First-principles data

| formula | symmetry | system | measured | method | remark | result |
|---|---|---|---|---|---|---|
| AlAgCl4 | P-42c | - | - | PBE+D3 | doubtful: it includes the strain energy of another functional's geometry | formation energy -1.27 eV/atom |
| ordered GeS0.5Se0.5 | P21/m | - | - | rev-vdW-DF2 | - | volume per atom 22.3 A^3/atom |
| MnNaF3 | Pm-3m | - | - | MACE-MPA-0 (machine-learned potential) | not the ground state | modulus of rigidity (Hill average) 25.87 GPa; Hill-averaged Young's modulus 68.19 GPa; c11 116.2 GPa; c12 35.62 GPa; c44 19.09 GPa; Poisson's ratio from the Hill-averaged bulk and shear moduli 0.318 |
| cubic perovskite MgCsF3 | - | - | - | DFT (r2SCAN) | - | electron effective mass 0.44 mₑ |
| ordered BaZr0.5Ti0.5O3 | Amm2 | uniaxial strain ∥ [100]: +0.5% | - | LDA+U | - | electron effective mass 0.68 mₑ |
| B2 IrAl | Pm-3m | at 1.5 GPa | - | revTPSS | doubtful | DOS near E_F (about ±0.2 eV) 0.245 states/eV per atom |
| ordered WSe1.5Te0.5 | Imm2 | - | - | DFT-PBE | doubtful: it includes the strain energy of another functional's geometry | formation energy -0.37 eV/atom |
| ordered MoS1.75Se0.25 | Cm | - | - | PET-OMAD-S+D3(BJ) (machine-learned potential) | - | volume per atom 16.6 A^3/atom |
| Rb | Im-3m | - | volume 88.14 Å³/atom (77 K, diffraction) | revPBE | - | volume per atom 76.9 A^3/atom |
| Al3P2As | I-4m2 | - | - | DFT-PBEsol | - | c13 62.20 GPa; c33 120.4 GPa; c44 56.62 GPa; Poisson's ratio from the Hill-averaged bulk and shear moduli 0.274; Vickers hardness predicted by an empirical model 6.581 GPa; polycrystalline longitudinal elastic wave velocity v_l 7.025 km/s |
| In2Ca2O5 | I4/mmm | - | - | DFT-PBEsol | - | formation energy -1.75 eV/atom |
| C11b WSi2 | - | uniaxial strain ∥ [110]: +2.4% | WSi2 (hexagonal, P6222): band gap 0.4 eV (film, from temperature dependence of resistivity, resistivity versus temperature) | revPBE | - | calculated bandgap 0.00 eV |
| ZrC | R3m | - | ZrC (Fm-3m): volume 12.98 Å³/atom (298 K, diffraction) | MACE-MPA-0 (machine-learned potential) | - | volume per atom 16.2 A^3/atom |
| tetragonal FeTe | P4/nmm | - | - | rVV10 | doubtful: the cells may be in different spin or electronic states, so their differences needn't come from the stated change | modulus of rigidity (Hill average) 22.32 GPa; Hill-averaged Young's modulus 57.04 GPa; c11 96.16 GPa; c12 53.93 GPa; c13 26.03 GPa; c33 39.06 GPa |
| chalcopyrite CdGeP2 | I-42d | - | volume 22.15 Å³/atom (diffraction) | PET-MAD-S 1.6+D3(BJ) (machine-learned potential) | - | volume per atom 22.1 A^3/atom |
| wurtzite CdS | P63mc | - | bulk modulus 62.7 GPa (greenockite, single crystal, 298 K, adiabatic) | PET-OMat-S+D3(BJ) (machine-learned potential) | - | bulk modulus K 58 GPa |